Computed values

According to rVV10, CH4Bi2O (P-421m) (at 3 GPa) has a density of states within about 0.4 eV of the Fermi level of 0.190 states/eV per atom.

According to r²SCAN, FePb2TaO6 (I4/m) (remark: not the ground state) has a magnetic moment of 0.50 μB/atom.

At the PET-OMat-S (machine-learned potential) level, Mn2NiZnC (P4/mmm) (remark: without LO-TO splitting) shows a highest zone-center phonon of 675 cm-1.

According to r2SCAN-L, hcp Ni (P63/mmc) (+3% uniaxial strain along [0001]) has a volume of 10.9 Å³/atom. As measured, unstrained Ni (Fm-3m) has a volume of 10.94 Å³/atom (diffraction).

At the MEAM (force field) level, 75R-silicon carbide shows a volume of 10.4 Å³/atom. Measurements on SiC (R3m) find a volume of 10.36 Å³/atom (diffraction).

According to optB86b-vdW, Mg2VPN4 (Fmm2) has a density of states within about 0.4 eV of the Fermi level of 0.353 states/eV per atom and a largest spin moment on one atom of 1.238 μB.

At the r2SCAN+rVV10 level, 2H-tungsten telluride (P63/mmc) ([11-20] axis strained uniaxially by +0.75%) shows a median energy of the optical transitions of 3.579 eV, an energy relative to the unstrained cell of 0.557 meV/atom and a uniaxial stress, positive in tension of 0.946 GPa.

According to HSE06, Ti2GaN (P63/mmc) (+2.25% uniaxial strain along [0001], other dimensions held) has a theoretical band gap of 0.00 eV.

According to AM05, ZrAuGa (P-6m2) (remark: doubtful: it relaxed to a cell whose proportions differ from the given one's by over 8%) has a density of states within about 0.4 eV of the Fermi level of 0.520 states/eV per atom.

At the r²SCAN level, half-Heusler LiInGe (F-43m) shows a bulk modulus of 51 GPa.

According to LDA, Li3NpS4 (Pmmm) has a theoretical band gap of 0.00 eV.

At the HSE06 level, D022 niobium trialuminide ([100], [001] shear strain component = +2.25%) shows a theoretical band gap of 0.00 eV. Experiment gives unstrained NbAl3 (tI8 (Al3Ti type), I4/mmm) a band gap of 0 eV (a metal, no gap).

At the PET-OMat-S (machine-learned potential) level, PtFe4Ni3 (C2) shows a shear modulus (Hill average) of 67.25 GPa, a Young's modulus (Hill average) of 177.4 GPa, a Poisson's ratio (Hill average) of 0.319, a longitudinal speed of sound in a polycrystal of 4.952 km/s, a transverse speed of sound in a polycrystal of 2.554 km/s and an elastic Debye temperature of 372.2 K.

At the r²SCAN level, PdCu (Pmmn) shows a volume of 13.3 Å³/atom. When PdCu (Pm-3m) is measured, the volume is 13.34 Å³/atom (diffraction).

At the MN12-SX level, Ba2HfMoO6 (Fm-3m) shows a theoretical band gap of 0.00 eV.

According to r²SCAN, ordered Cd0.25Hg0.25Zn0.5S (P1) has a formation energy of -0.72 eV/atom.